Computed values

formula, space group, functional, "V_MLIP (MLIP-relaxed geometry, not DFT-relaxed) [Å^3/atom]", MLFF formation energy E_form of the MLFF-optimised structure without DFT re-optimisation [eV/atom], "machine-learned force field energy above the hull of competing phases (MLFF-optimised geometry, not optimised by DFT) [meV atom⁻¹]", expt.
Na3BO3, P63/m, "a learned potential, on a structure that the potential relaxed and DFT didn't", 12.02, -2.197, 34, Na3BO3 (P21/c): volume 12.18 Å³/atom (diffraction)
LaNbOS2, "Pnma, No. 62", "a learned potential, on a structure that the potential relaxed and DFT didn't", 17.77, -2.343, 79, -
Na3Li2LuSi2O8, Pbcm, "a learned potential, on a structure that the potential relaxed and DFT didn't", 11.36, -2.795, 103, -
Ho5Mg3P4S3, R3m, "a learned potential, on a structure that the potential relaxed and DFT didn't", 20.31, -1.660, 102, -
LaTcSiH, "P4/nmm, No. 129", "a learned potential, on a structure that the potential relaxed and DFT didn't", 16.86, -0.599, 37, -
potassium mercury tin fluoride (K2Hg3Sn2F12), "C2/m, No. 12", "a learned potential, on a structure that the potential relaxed and DFT didn't", 16.50, -2.375, 12, -
titanium niobium beryllium silicide (Ti3NbBe3Si3), "Amm2, No. 38", "a learned potential, on a structure that the potential relaxed and DFT didn't", 13.15, -0.507, 52, -
sodium strontium phosphide (Na8SrP), "P4/nmm, No. 129", "a learned potential, on a structure that the potential relaxed and DFT didn't", 36.45, -0.187, 98, -
Pt4Cd2Si, P4/mmm, "a learned potential, on a structure that the potential relaxed and DFT didn't", 15.92, -0.467, 32, -
Ba6CdGe2, P-62m, "a learned potential, on a structure that the potential relaxed and DFT didn't", 39.60, -0.383, 83, -
tin niobium telluride (SnNbTe), "P4/nmm, No. 129", "a learned potential, on a structure that the potential relaxed and DFT didn't", 21.99, -0.213, 192, -
iridium copper boride (IrCuB), "Fddd, No. 70", "a learned potential, on a structure that the potential relaxed and DFT didn't", 11.89, -0.082, 68, IrCuB (Fdd2): volume 11.74 Å³/atom (diffraction)
Ni3BeSi4, R-3m, "a learned potential, on a structure that the potential relaxed and DFT didn't", 11.86, -0.393, 5, -
K2Sn2O5, Pnma, "a learned potential, on a structure that the potential relaxed and DFT didn't", 14.80, -1.781, 171, -
rubidium tungsten oxide (Rb2W4O13), "P-1, No. 2", "a learned potential, on a structure that the potential relaxed and DFT didn't", 15.20, -2.299, 6, -
Sc-Zr-Pt-Ag compound Sc5ZrPt3Ag, "P4mm, No. 99", "a learned potential, on a structure that the potential relaxed and DFT didn't", 19.19, -0.765, 116, -
BaZn6P2, P4/mmm, "a learned potential, on a structure that the potential relaxed and DFT didn't", 18.14, -0.334, 126, -
Ge4Ir4Sb2S7, "Cmc21, No. 36", "a learned potential, on a structure that the potential relaxed and DFT didn't", 17.99, -0.553, 16, -
Nb8RhIn, P4/mmm, "a learned potential, on a structure that the potential relaxed and DFT didn't", 17.70, -0.097, 60, -
strontium platinum phosphide (SrPt2P4), "I4/mmm, No. 139", "a learned potential, on a structure that the potential relaxed and DFT didn't", 19.06, -0.604, 300, -
yttrium titanium oxide (Y2Ti2O7), "P21, No. 4", "a learned potential, on a structure that the potential relaxed and DFT didn't", 11.53, -3.684, -25, "Y2Ti2O7 (Fd-3m): volume 11.70 Å³/atom (293 K, diffraction), formation enthalpy -3870 kJ/mol, or -3.65 eV/atom (powder, 298.15 K, oxide melt solution calorimetry)"
Cu5S6, R-3, "a learned potential, on a structure that the potential relaxed and DFT didn't", 18.71, 0.002, 234, -
KTi2CO2, P-3m1, "a learned potential, on a structure that the potential relaxed and DFT didn't", 11.40, -2.072, 48, -
Ti3Be2Si3, P-62m, "a learned potential, on a structure that the potential relaxed and DFT didn't", 13.14, -0.488, 85, -
Ca-Mg-Pt compound Ca2MgPt, "Cmcm, No. 63", "a learned potential, on a structure that the potential relaxed and DFT didn't", 26.52, -0.486, 86, -